SevenNet-l3i5 (machine-learned potential) gives ScTiNi4Al2 [P-6m2, No. 187] (remark: without LO-TO splitting) a highest zone-center phonon frequency of 348 cm-1.
MACE-MPA-0 (machine-learned potential) predicts that Mg2HfPb [P4/mmm] (remark: without LO-TO splitting) has a highest zone-center phonon frequency of 243 cm-1.
PET-OMat-S (machine-learned potential) predicts that Co7Pt [Fm-3m, No. 225] (+3% isotropic strain within the (001) plane) has an energy relative to the unstrained cell of 13.52 meV/atom and a mean in-plane stress, positive in tension of 5.900 GPa.
r²SCAN predicts that TiNbCo5Pt [Pmm2, No. 25] has a volume of 12.1 Å³/atom.
r²SCAN gives Y4HfRh5 [P4/mmm, No. 123] (uniaxial [001] strain of +0.5%) a mean transverse strain of -0.143 %.
HSE06+D3 predicts that ordered ZrSnS2.5Se1.5 [P3m1, No. 156] (under an applied pressure of 8 GPa) has a volume of 20.5 Å³/atom.
PBEsol gives Fe14CoPd [I4/mmm] a formation energy of 0.03 eV/atom.
HSE06 gives Ba3As2S8 [P-3m1, No. 164] an onset of strong absorption (10 per μm) of 3.971 eV, a reflectance at 589 nm of 16.32 %, a refractive index at 589 nm of 2.356, an extinction coefficient at 589 nm of 0.000, a refractive index at 193 nm of 2.893 and an extinction coefficient at 193 nm of 1.276.
PBEsol gives In3AlGaP2As3 [Pm] (-2.4% uniaxial strain along [001]) a hole mass (harmonic mean over directions) of 0.111 m_e, an energy relative to the unstrained cell of 4.869 meV/atom and a uniaxial stress, positive in tension of -2.484 GPa.
PBEsol predicts that Sc6PtTe2 [P-62m, No. 189] (remark: without LO-TO splitting) has a highest zone-center phonon frequency of 258 cm-1.
LAK gives PdPt2AsTe [P21/m, No. 11] a density of states within about 0.2 eV of the Fermi level of 0.441 states/eV per atom.
r²SCAN+D3(BJ) gives ordered In0.125Ga0.875Se0.875S0.125 [P3m1, No. 156] a lattice constant a of 3.762 Å, a lattice constant c of 32.23 Å, a density of 4.992 g/cm³, a mean distance to the nearest neighbour of 2.457 Å, a shortest distance from Ga to its first shell of neighbours of 2.383 Å and a longest distance from Ga to its first shell of neighbours of 2.605 Å.
PBEsol gives Rb2K2AgAuAs2 [Pm, No. 6] a volume of 30.4 Å³/atom.
r²SCAN predicts that TlGaO2 [Ima2] has a volume of 15.8 Å³/atom.
SCAN0 predicts that Pb3MgS4 [P4/mmm, No. 123] (+1% isotropic strain within the (001) plane) has a calculated smallest direct gap of 1.738 eV.
PBEsol gives Sn4PbSi3 [Amm2, No. 38] a formation energy of 0.21 eV/atom.
rev-vdW-DF2 gives TaIrSi [Pnma, No. 62] (remark: doubtful: it includes the strain energy of another functional's geometry) a formation energy of -0.77 eV/atom.
r²SCAN gives K3Ag2AuAs2 [C2/m, No. 12] (-1.2% isotropic strain within the (001) plane) a lattice constant a of 10.42 Å, a lattice constant b of 5.864 Å, a lattice constant c of 8.015 Å, a density of 5.199 g/cm³, a mean distance to the nearest neighbour of 2.885 Å and a shortest distance from As to its first shell of neighbours of 2.522 Å.
rSCAN gives Nb2N (niobium subnitride) [I41/amd, No. 141] a density of states within about 0.2 eV of the Fermi level of 0.456 states/eV per atom.
PET-OMAD-S (machine-learned potential) gives Rh2Mg2Sn [P-3m1, No. 164] a shear modulus (Hill average) of 40.16 GPa, a Young's modulus (Hill average) of 106.2 GPa, an elastic constant C11 of 176.1 GPa, an elastic constant C12 of 94.77 GPa, an elastic constant C13 of 57.08 GPa and an elastic constant C33 of 142.3 GPa.
r²SCAN gives layered lithium niobite (uniaxial [1-100] strain of +1.5%) a volume of 9.6 Å³/atom. Experiment gives unstrained LiNbO2 (P63/mmc) a volume of 9.66 Å³/atom (diffraction).
MGGAC predicts that LiAgScAlS4 [I-4, No. 82] has a mean electron effective mass of 1.02 m_e.
PBEsol gives A15 V3Ir (under +1.5% shear between [110] and [001]) (remark: doubtful) a density of states within about 0.2 eV of the Fermi level of 0.722 states/eV per atom.
DD-PBE0 predicts that GaBr2 [C2/m] (at 3 GPa) has a calculated smallest direct gap of 3.798 eV and a median energy of the optical transitions of 8.160 eV.
r²SCAN predicts that V3ZnN2 [P63/mmc, No. 194] has a volume of 10.6 Å³/atom.
PBEsol gives MnSn6 [Cmcm, No. 63] (under an applied pressure of 4 GPa) a net magnetic moment of 0.41 μB/atom.
TM gives Zn6SnSSe6 [R3m, No. 160] a mean electron effective mass of 0.16 m_e.
MGGAC gives BaCa2CdSi2O8 [P-3m1, No. 164] a calculated smallest direct gap of 5.277 eV.
MS1 gives MgLa2O4 [Cmce, No. 64] a calculated smallest direct gap of 3.918 eV.
GFN1-xTB (tight binding) gives GaB3N3P [Amm2] (remark: doubtful: it relaxed to a cell whose proportions differ from the given one's by over 8%) a lowest optical phonon at the zone centre (negative if imaginary) of -58.08 cm⁻¹.
PBEsol predicts that YNi4B [P6/mmm] has a volume of 12.0 Å³/atom.
r²SCAN predicts that Hf4CO2N [P4/mmm, No. 123] has a volume of 11.7 Å³/atom.